Calculated properties

Within HSE12s, NbPtSi₂ (space group No. 129) is found to have a near-Fermi-level density of states (DOS, window half-width ≈ 0.2 eV) of 0.411 states/eV per atom.
Within DFT (PBEsol), ZnTiN₂ (space group No. 156) (remark: doubtful: two programs disagree under PBEsol) is found to have an isotropic shear modulus μ (Hill approximation) of 58.02 GPa, a Young's modulus (Voigt–Reuss–Hill average) of 159.7 GPa, a VRH Poisson's ratio of 0.376, a longitudinal acoustic velocity (polycrystalline average) of 7.216 km/s, an isotropic aggregate V_S of 3.212 km/s and a Debye temperature from elastic constants of 493.9 K.
HfSnS₂Se₂ (space group No. 164) (-0.5% biaxial strain parallel to (0001)) was studied in PBE0, where its theoretical minimum direct band gap equals 2.311 eV.
Within BEEF-vdW, YBr₃ (space group No. 148) is found to have a cell volume per atom of 37.9 Å^3/atom.
VCo3Al2 (space group P4/mmm) (+1.2% uniaxial strain along [001]) was studied in DFT (PBEsol), where its cell volume per atom equals 11.5 Å^3/atom.
Zr₃Sn (space group No. 221) was studied in optB88-vdW, where its cell volume per atom equals 22.2 Å^3/atom. Measurements on Zr3Sn (Pm-3n) find a volume of 22.31 Å³/atom (diffraction).
ZrTiS₆ (space group No. 6) was studied in DD-r²SCANH, where its theoretical band gap E_g equals 1.60 eV.
MnIn (space group No. 221) was studied in DFT (PBEsol) (remark: not the ground state), where its cell volume per atom equals 17.1 Å^3/atom.
NbSi5C6 (space group P3m1) was studied in r2SCAN meta-GGA, where its formation energy per atom equals -0.20 eV per atom.
TaPdGe2 (space group P4/nmm) was studied in r2SCAN meta-GGA, where its crystallographic density D_x equals 11.21 g/cm³, its ⟨d_NN⟩ equals 2.634 Å, its a equals 3.761 Å, its c-axis lattice parameter equals 9.065 Å and its avg. NN distance at the Pd site (8 neighbors) equals 2.611 Å.
Ag₂B₂SeTe₃ (space group No. 5) (+1.5% biaxial strain parallel to (001)) was studied in r2SCAN meta-GGA, where its theoretical band gap E_g equals 1.41 eV.
Within r2SCAN meta-GGA, SrAl₂S₄ (space group No. 97) is found to have a formation energy per atom of -1.69 eV per atom.